DFT results

compound & symmetry & functional & formation energy per atom [eV atom⁻¹] & observed \\
\hline
SnSO$_4$I$_2$ & P4/nmm, No. 129 & r2SCAN+rVV10 & -1.1 & - \\
PtGeTe & P2$_1$3, No. 198 & r2SCAN & -0.5 & - \\
CuK$_2$CsSi$_4$ & Ama2, No. 40 & r2SCAN & -0.1 & - \\
Cd2ZrCl5 & I4/m & r2SCAN+D4 & -1.4 & - \\
Rh$_4$Mg$_3$As & Im-3m, No. 229 & r2SCAN & -0.6 & - \\
β-Sn & I4$_1$/amd, No. 141 & r2SCAN & 0.1 & Sn (gray, Fd-3m): formation enthalpy -0.5 kcal/mol, or -0.0217 eV/atom (298 K) \\
AuNaS$_2$ & C2/m, No. 12 & r2SCAN+rVV10 & -0.6 & - \\
ordered Zr$_{2.5}$Ti$_{0.5}$Te & C2, No. 5 & r2SCAN & -0.5 & - \\
Zr$_3$In$_2$S$_8$Br$_2$ & C2/m, No. 12 & r2SCAN+rVV10 & -1.4 & - \\
MoCoMg$_2$O$_6$ & R3, No. 146 & r2SCAN+U & -2.3 & - \\
Ru$_2$Y$_5$ & C2/c, No. 15 & PBE & -0.3 & formation enthalpy -191 kJ/mol (give or take 0.032, by direct-synthesis calorimetry) \\
Hg$_3$IrTm$_4$ & Im-3m, No. 229 & r2SCAN & -0.7 & - \\
ordered Ga$_{0.5}$Al$_{0.5}$P & P-4m2, No. 115 & HSE06 & -0.6 & - \\
BiAu$_2$Li & Cmcm, No. 63 & r2SCAN & -0.3 & - \\
ZnLi$_2$Ge$_3$ & Pna2$_1$, No. 33 & r2SCAN & -0.2 & - \\
Ta$_4$In$_2$O$_{11}$ & R-3c, No. 167 & HSE06 & -2.5 & - \\
BiK$_3$F$_6$ & Fm-3m, No. 225 & HSE06 & -2.6 & - \\
covellite CuS & P63/mmc & r2SCAN+rVV10 & -0.3 & formation enthalpy -53.1 kJ/mol (covellite, 298.15 K) \\
Hf$_2$ZnN$_3$ & R3m, No. 160 & r2SCAN & -1.4 & - \\
Zr$_2$ScO$_5$Br & P2$_1$/c, No. 14 & r2SCAN+D4 & -3.5 & - \\
TaOF$_3$ & Cmcm, No. 63 & HSE06 & -3.3 & - \\
ZnYCsTe$_3$ & Cmcm, No. 63 & HSE06 & -1.3 & - \\
SnPtBaO$_4$ & Pnma, No. 62 & r2SCAN & -1.8 & - \\
LiPbBi2 & P4/mmm & r2SCAN & -0.1 & - \\